compound	symmetry	case	theory	remark	result	experimental value
wurtzite InP	P63mc	-	GGA-PBEsol	-	cell volume per atom 25.3 Å³/atom	InP (F-43m): volume = 25.03 Å³/atom (diffraction)
ordered Ge1.5Si1.5N4	C2	+2% equibiaxial strain in (010), other strain components zero	PET-OMat-S (machine-learned potential)	-	strain energy 12.52 meV/atom; mean in-plane stress (negative in compression) 9.011 GPa	-
BiMn2O7V	Cm	(001) in-plane biaxial strain of +2%	MACE-MPA-0 (machine-learned potential)	-	strain energy 5.755 meV/atom; mean in-plane stress (negative in compression) 3.511 GPa	-
N2NbTi	C2/m	under uniaxial strain of +1.6% in the [100] direction	PET-OMAD-S (machine-learned potential)	-	cell volume per atom 10.0 Å³/atom	-
Bi2CoIrO6	P4mm	-	r²SCAN	doubtful: it includes the strain energy of another functional's geometry	formation energy per atom -0.98 eV atom⁻¹	-
CaLa2S4	I-42d	(001) in-plane biaxial strain of +1%	HSE06@PBE	-	computed minimum vertical band gap 3.314 eV	unstrained CaLa2S4 (Th3P4 type, I-43d): band gap = 2.7 eV (powder)
InScO3	R3c	-	LDA	doubtful: it includes the strain energy of another functional's geometry	formation energy per atom -2.84 eV atom⁻¹	-
ZrNb2	Fd-3m	on the lattice of ZrV2	r²SCAN	-	mean NN distance 2.743 angstrom; mean distance between the niobium site and the 6 closest atoms 2.594 angstrom	-
Ir2NiSi6	I4/mmm	-	optB88-vdW	-	density of states N(E) averaged over approximately EF ± 0.2 eV 0.292 states/eV per atom	-
beta-In2Se3	-	-	PBE+D4	-	cell volume per atom 24.9 Å³/atom	volume = 27.85 Å³/atom (diffraction)
SeTe2Zn3	P3m1	-	GGA-PBE	-	min. optical phonon freq. at Γ (imag. as negative) 42.21 cm^-1	-
ordered Sn0.0625Ge0.0625Si0.875	P-42m	(001) in-plane biaxial strain of -1.6%	GGA-PBE	-	cell volume per atom 21.0 Å³/atom	-